Benchmark for EuPt2 (Fd-3m)

Volume. In the lab it is 18.59 Å³/atom (diffraction) and 19.25 Å³/atom (diffraction). Calculations give 19.79 Å³/atom with MACE-MPA-0 (machine-learned potential), 18.73 Å³/atom with PBEsol, 19.72 Å³/atom with PBE and 19.35 Å³/atom with r2SCAN.